crystal, symmetry, system, expt., theory, remark, result
iridium platinum cobalt silicide IrPtCo₂Si₄, Pm, "superlattice, 2/2 stacking", -, PBEsol, doubtful: it includes the strain energy of another functional's geometry, ΔH_f -0.67 eV per atom
ordered HfTa₀.₅Nb₀.₅CN, R3m, "superlattice, 2/2 stacking", -, PBE, -, ΔH_f -1.15 eV per atom
ordered Hf₀.₅Ti₀.₅Si, Pmc2₁, "superlattice, 3/3 stacking", -, PBEsol, -, cell volume per atom 15.7 Å³/atom
Hg₂CdZnMg₂Te₆, Pmm2, "superlattice, 1/1 stacking", -, PET-OMAD-S (machine-learned potential), -, cell volume per atom 33.0 Å³/atom
intermetallic Ni₂MnIn, Fm3̄m, -, "ordered moment = 3.7 μB (for Mn, 15 K, XMCD)", LDA, -, density of states N(E) averaged over approximately E_F ± 0.4 eV 0.695 states/eV per atom; DOS spin polarization near E_F -30.61 %; maximum spin magnetic moment on a single atom 3.325 μ_B
Li₃PSe₂S₂, P4̄2m, "superlattice, 2/2 stacking", -, PBE, -, cell volume per atom 21.6 Å³/atom
ordered ScTa₀.₅Nb₀.₅O₄, Cmmm, "superlattice, 2/2 stacking", -, r2SCAN, -, m_h* (harmonic average over directions) 2.067 mₑ
HfSTe, -, sheet, -, MS2, -, density of states N(E) averaged over approximately E_F ± 0.2 eV 0.203 states/eV per atom
HgZnSeTe, Pmm2, -, -, PBEsol, -, cell volume per atom 28.2 Å³/atom
ordered In₀.₅Al₀.₅As₀.₂₅P₀.₂₅Sb₀.₅, Pmm2, "superlattice, 1/1 stacking", -, PBE, -, ΔH_f -0.21 eV per atom
ordered W₀.₅Mo₀.₅SeS, P6̄m2, "superlattice, 2/2 stacking", -, PBE+D3(BJ), -, highest Γ-point phonon frequency of the simulation cell 455.3 1/cm; m_h* (harmonic average over directions) 0.750 mₑ; Voigt–Reuss–Hill shear modulus 46.42 GPa; Young's modulus (Voigt–Reuss–Hill average) 111.1 GPa; elastic stiffness constant C11 218.7 GPa; elastic stiffness constant C12 45.47 GPa
Mo₂TiHfCN₃, P3m1, "superlattice, 1/1 stacking", -, PBEsol, -, ΔH_f -0.84 eV per atom
AlGaAs2, P3m1, 4 + 4 superlattice, -, PBEsol, -, CBM effective mass 0.13 mₑ
ordered SnPbSSe₀.₅Te₀.₅, Pm, "superlattice, 4/4 stacking", -, PBEsol, -, cell volume per atom 28.0 Å³/atom
hexagonal Gd₂O₃, P3̄m1, -, -, RPBE+U, -, CBM effective mass 0.76 mₑ
ordered In₀.₅Ga₀.₅S, -, 2D sheet, -, PBE+D3(BJ), -, cell parameter a 3.728 Å; ⟨d_NN⟩ 2.446 Å; separation of the outermost nuclei along the surface normal 4.949 Å